HSE12s run on YAu4Ag2 [I4/mmm, tetragonal] finished: calculated energy gap = 0.0 eV
r²SCAN run on LiCaCoH6 [F-43m, cubic], biaxially strained by -2% in the (110) plane finished: calculated min. direct gap = 2.534 eV
HSE run on PbZnSeTe [Cc, monoclinic], constrained to the CdZnSeTe lattice finished: calculated energy gap = 1.1 eV
GFN1-xTB (tight binding) run on GeBi2SeTe3 [R3m, rhombohedral] (remark: without LO-TO splitting) finished: highest optical phonon frequency at Γ = 229 1/cm
GGA-PBEsol run on Rb2MgGeO4 [I-4, tetragonal] finished: hole effective mass (harmonic mean over directions) = 2.441 m0, Voigt–Reuss–Hill shear modulus = 24.09 GPa, VRH Young's modulus = 63.50 GPa, elastic constant C11 = 122.5 GPa, elastic constant C12 = 29.86 GPa, elastic constant C13 = 47.45 GPa
GGA-PBEsol run on Lu2NS [P6_3/mmc, hexagonal] finished: electronic density of states near the Fermi level (within about 0.2 eV) = 0.318 states/eV per atom, Voigt–Reuss–Hill shear modulus = 102.1 GPa, VRH Young's modulus = 246.8 GPa, elastic constant C11 = 259.2 GPa, elastic constant C12 = 73.29 GPa, elastic constant C13 = 81.55 GPa
r²SCAN+D4 run on Bi3SbTe4Br4 [Cm, monoclinic] (remark: doubtful: it includes the strain energy of another functional's geometry) finished: formation energy per atom = -0.6 eV atom⁻¹
HSE run on ZrWCoSi2 [F222, orthorhombic] finished: electronic density of states near the Fermi level (within about 0.4 eV) = 0.333 states/eV per atom, degree of spin polarisation around EF = 0.06 %, maximum site-projected spin moment = 2.027 μ_B
r²SCAN run on Sc3ZrAs2 [P-4m2], on the lattice of Sc3ZrSb2 finished: basal-plane resistivity due to electron-phonon scattering at 300 K = 67.93 uOhm cm, phonon contribution to the c-axis resistivity at 300 K = 234.3 uOhm cm, electron-phonon coupling parameter = 0.500, electronic mean free path at T = 300 K = 2.739 nm
PET-OMAD-S (machine-learned potential) run on In6GaSbAs6 [R3m, rhombohedral] finished: bulk modulus B = 53 GPa
HSE run on HgMg3SeTe3 [P3m1, trigonal] finished: calculated min. direct gap = 1.392 eV
PET-OMat-S (machine-learned potential) run on Ag2ZnGeS4 [I-42m, tetragonal] finished: formation energy per atom = -0.4 eV atom⁻¹ [experiment: Ag2ZnGeS4 (phase not stated): formation enthalpy -449.2 kJ/mol, or -0.582 eV/atom (298.15 K, from equilibrium with GeS, GeS2 and ZnS, extrapolated from about 500 K, EMF of galvanic cells)]
GGA-PBEsol run on L12 Ag3In, +1% strain along [111], no Poisson relaxation (remark: doubtful: the k-mesh, or the interpolation on it, may be too coarse) finished: E(ε) − E(0) = 0.524 meV atom⁻¹, uniaxial stress (tension positive) = 1.135 GPa
GGA-PBEsol run on Sc4SSe5 [C2/m, monoclinic] finished: lowest Γ-point phonon frequency excluding acoustic modes (imaginary reported as negative) = 68.08 1/cm
DFT-LDA run on MgHg2ZnTe4 [R3m, rhombohedral] finished: volume = 32 Å3/atom
r²SCAN run on BeAg2IBr3 [Cm, monoclinic] finished: mean I NN distance = 2.465 angstrom, mean Br NN distance = 2.186 angstrom
r²SCAN run on L12 PtPd3 (remark: without LO-TO splitting) finished: highest optical phonon frequency at Γ = 217 1/cm
r²SCAN run on Ti4IrAu [P4/mmm, tetragonal] finished: formation energy per atom = -0.6 eV atom⁻¹
GGA-PBEsol run on CaMgSeS [Amm2, orthorhombic], -3.6% strain along [010], no Poisson relaxation finished: E(ε) − E(0) = 8.125 meV atom⁻¹, uniaxial stress (tension positive) = -3.217 GPa
GGA-PBEsol run on half-Heusler HfRhBi finished: elastic constant C44 = 55.13 GPa, Hill-averaged Poisson ratio = 0.324, vL (polycrystal) = 4.100 km s⁻¹, polycrystalline shear wave velocity = 2.093 km s⁻¹, ΘD (elastic) = 252.0 K
r²SCAN+D3(BJ) run on TaNb3Se2 [P4mm], +1.5% biaxial strain in the (001) plane finished: electronic density of states near the Fermi level (within about 0.2 eV) = 0.543 states/eV per atom, E(ε) − E(0) = 9.113 meV atom⁻¹, average in-plane stress (σxx + σyy)/2 (tensile > 0) = 5.145 GPa
vdW-DF2 run on Ir2NiCuAl4 [Cmmm] finished: calculated energy gap = 0.0 eV
GFN1-xTB (tight binding) run on zinc-blende GaN [F-43m] finished: volume = 13 Å3/atom [experiment: GaN (P63mc): volume 11.52 Å³/atom (diffraction)]
r²SCAN run on scandium monosilicide [Pnma, orthorhombic] finished: density ρ = 3.348 g cm⁻³, avg. NN distance rNN = 2.592 angstrom, a = 7.400 angstrom, b lattice parameter = 3.666 angstrom, c-axis length = 5.342 angstrom, average distance from the Sc site to its 7 nearest neighbors = 2.831 angstrom [experiment: ScSi (Cmcm): density 3.363 g/cm³ (X-ray)]